First-principles data

- MnPtGa<sub>2</sub> (P4/mmm, no. 123): MACE-MPA-0 (machine-learned potential) (remark: not the ground state) arithmetic mean of the Voigt and Reuss shear moduli 46.83 GPa, Hill-averaged Young's modulus 127.1 GPa, elastic stiffness c11 247.9 GPa, elastic stiffness c12 69.91 GPa, elastic stiffness c13 124.8 GPa, elastic stiffness c33 196.3 GPa
- FeOBr (P2/c, no. 13): rVV10+SOC largest local spin magnetic moment μ<sub>spin</sub> 3.570 μB, largest orbital moment magnitude on any atom 0.038 μB
- Ta<sub>2</sub>MoSe<sub>4</sub>Te<sub>2</sub> (P3m1, no. 156): HSE12s+SOC calculated bandgap energy 0.00 eV
- C6H10S6 (C2), at 6 GPa: rVV10 calculated bandgap energy 1.25 eV
- NiRhF<sub>6</sub> (P-3, no. 147): PBEsol E<sub>form</sub> -1.56 eV per atom
- SnSe (R-3m): HSE06 (remark: doubtful: it includes the strain energy of another functional's geometry) E<sub>form</sub> -0.38 eV per atom; vs expt.: SnSe (Pnma): formation enthalpy = -21.7 kcal/mol (298 K, hot-zone calorimetry)
- CoAg<sub>3</sub>Cu<sub>2</sub> (C2/m, no. 12), parallel magnetic moments: LDA net magnetic moment μ 0.26 μB/atom
- PdPt<sub>2</sub>Sb<sub>2</sub> (R-3m, no. 166): PBEsol atomic volume 19.5 Å^3/atom
- C<sub>16</sub>H<sub>16</sub>N<sub>2</sub>S<sub>4</sub> (P-1, no. 2): r2SCAN+D3(BJ)-ATM atomic volume 10.7 Å^3/atom
- Hf<sub>3</sub>S<sub>4</sub>Te<sub>2</sub> (C2/m, no. 12): r2SCAN (remark: doubtful: it includes the strain energy of another functional's geometry) E<sub>form</sub> -1.52 eV per atom
- Hg4ZnSeTe4 (I-4m2), -2% biaxial strain in the (001) plane: PET-OMAD-S (machine-learned potential) atomic volume 31.7 Å^3/atom
- delafossite LaCuO2 (R-3m), -1.5% biaxial strain in the (11-20) plane: PBEsol atomic volume 17.4 Å^3/atom; vs expt.: unstrained LaCuO2 (R-3m): volume = 18.10 Å³/atom (diffraction)
- Ru3Ni3GeSi5 (P4mm): PET-OMat-S (machine-learned potential) incompressibility 184 GPa
- C4H2N10O7 (Pc), at 6 GPa: HSE06+D3(BJ) calculated bandgap energy 3.35 eV
- MgHg<sub>3</sub>S<sub>4</sub> (P-43m, no. 215): r2SCAN atomic volume 25.1 Å^3/atom
- tetragonal Zn<sub>2</sub>TiO<sub>4</sub>, (001) plane strained biaxially by -1.5%: r2SCAN atomic volume 10.7 Å^3/atom; vs expt.: unstrained Zn2TiO4 (P4322): volume = 10.81 Å³/atom (diffraction)
- GeSc<sub>2</sub>Te<sub>4</sub> (I-4m2, no. 119): r2SCAN (remark: doubtful) hole conductivity effective mass (directional harmonic mean) 0.424 m₀
- VMo<sub>3</sub>S<sub>7</sub>Se (P3m1, no. 156), using the TaMo<sub>3</sub>S<sub>7</sub>Se cell parameters: LDA electronic density of states near the Fermi level (within about 0.4 eV) 0.184 states/eV per atom, spin polarization ratio near the Fermi energy -13.45 %, largest local spin magnetic moment μ<sub>spin</sub> 0.663 μB
- Sc<sub>3</sub>UCo<sub>6</sub>Ge<sub>2</sub> (P3m1, no. 156), (0001) plane strained biaxially by +2%: PBEsol electronic density of states near the Fermi level (within about 0.4 eV) 1.061 states/eV per atom, strain energy 9.345 meV atom⁻¹, average in-plane stress (σ<sub>xx</sub> + σ<sub>yy</sub>)/2 (tensile > 0) 5.211 GPa
- Ir<sub>3</sub>Fe<sub>3</sub>Cu<sub>2</sub> (Cmmm, no. 65): r2SCAN net magnetic moment μ 1.38 μB/atom
- orthorhombic WP<sub>2</sub>, +6.75% shear deformation between [001] and [100]: rSCAN electronic density of states near the Fermi level (within about 0.2 eV) 0.168 states/eV per atom
- Mg2Cd2SSe3 (P3m1): LDA calculated bandgap energy 1.19 eV
- C<sub>5</sub>H<sub>8</sub>Cl<sub>8</sub>Nb<sub>2</sub>O<sub>5</sub> (P2<sub>1</sub>/c, no. 14): r2SCAN+D3(BJ)-ATM calculated smallest direct gap 2.714 eV
- C<sub>2</sub>H<sub>6</sub>Cl<sub>2</sub>SO (P2<sub>1</sub>, no. 4), 2 GPa: PBEsol+D3 calculated smallest direct gap 2.428 eV
- ZnSb<sub>2</sub>O<sub>6</sub> (P-31m, no. 162): LDA average electron effective mass 0.19 m₀
- Ba3V2O8 (R-3m), +2% biaxial strain in the (0001) plane, other dimensions held: HSE06 calculated bandgap energy 5.41 eV; vs expt.: unstrained Ba3V2O8 (R-3m): optical gap = 3.57 eV (powder, diffuse reflectance edge)
- Zr<sub>8</sub>Cr (I4/mmm, no. 139): PBEsol E<sub>form</sub> 0.12 eV per atom
- Mg5Ag3 (Cmmm): PBEsol E<sub>form</sub> -0.18 eV per atom
- B2 BaS: HSE06 calculated bandgap energy 2.47 eV; vs expt.: BaS (Fm-3m): band gap = 3.78 eV
- C<sub>4</sub>H<sub>8</sub>N<sub>10</sub>O<sub>8</sub> (P-1, no. 2): SevenNet-0+D3(BJ) (machine-learned potential) (remark: without LO-TO splitting) top zone-centre optical mode 3344 1/cm
- MnCr<sub>4</sub>Al (F-43m, no. 216): MGGAC electronic density of states near the Fermi level (within about 0.2 eV) 0.750 states/eV per atom, spin polarization ratio near the Fermi energy 26.03 %, largest local spin magnetic moment μ<sub>spin</sub> 3.281 μB
- Ti<sub>3</sub>Nb<sub>3</sub>Pt<sub>2</sub> (R32, no. 155): PBEsol+SOC electronic density of states near the Fermi level (within about 0.2 eV) 0.675 states/eV per atom